Calculated properties

## AuPd5Te (P4/mmm)
r²SCAN results
shear modulus: 39 GPa
Young's modulus: 107 GPa

## TaNb3 (Pm-3n)
r²SCAN results
formation energy: 0.1 eV per atom

## Co6GeMn5 (10-13) surface (P-3m1)
r²SCAN results
surface energy: 2.3 J/m²

## IrO4Sr2 (I41/acd)
r²SCAN results
remark: the magnetic order is undecided
largest atomic moment: 0.47 μB
magnetisation: 0.12 T
size of the spin polarisation at Fermi level: 81 %
lead of parallel spins over the best other order: 0.0 meV per magnetic atom
lab value: ordered moment = 0.36 μB (tetragonal layered perovskite, single crystal, for Ir, single-crystal neutron scattering), saturation moment per atom = 0.02 μB (weak ferromagnetic moment from spin canting, approximate)

## monoclinic O3SiZn pyroxene (010) surface
r²SCAN results
surface energy: 0.8 J/m²

## BaPt (10-10) surface (P63/mmc)
r2SCAN+rVV10 results
surface energy: 0.7 J/m²

## In2O6SnZn (R3)
the study of doping limits (r2SCAN, against HSE06's band edges) results
n-type doping limit below the conduction-band bottom: -0.81 eV
p-type doping limit above the valence-band top: 2.43 eV

## Al2GeLa2 (Cmcm)
r2SCAN+rVV10 results
remark: the magnetic order is undecided
net magnetic moment: 0.1 μB per atom

## Pb2TeS (R-3m), (10-17) surface
r²SCAN results
surface energy: 0.3 J/m²

## BaGe2O5 (Cmce)
HSE06 results
theoretical least direct gap: 3.96 eV
density: 6.12 g/cm³
energy above competing phases: 59 meV/atom

## Sc2Co5B4 (Fmmm)
r²SCAN results
formation energy: -0.5 eV per atom

## CdGaNO (Pca21)
r²SCAN results
formation energy: -0.9 eV per atom

## NiSrZn (C2/m)
a learned potential, on slabs that it relaxed and DFT didn't results
mean surface energy of the equilibrium shape, from slabs that a learned potential relaxed and DFT didn't: 0.81 J/m²
share of the equilibrium shape on its main form of face, from slabs that a learned potential relaxed and DFT didn't: 30 %
flatness of the equilibrium shape, from slabs that a learned potential relaxed and DFT didn't: 1.29
elongation of the equilibrium shape, from slabs that a learned potential relaxed and DFT didn't: 1.09
sphericity of the equilibrium shape, from slabs that a learned potential relaxed and DFT didn't: 0.92

## OZr3 (P6322)
r²SCAN results
shear modulus: 62 GPa
Young's modulus: 162 GPa

## AlCNSi (P3m1), spin-paired calculation
HSE06 results
theoretical least direct gap: 0.55 eV
density: 3.22 g/cm³

## Zn16Ga7BO16N8 (Pm)
B3LYP results
theoretical band gap with spin-orbit coupling: 2.96 eV
density: 5.62 g/cm³
energy above competing phases: 53 meV/atom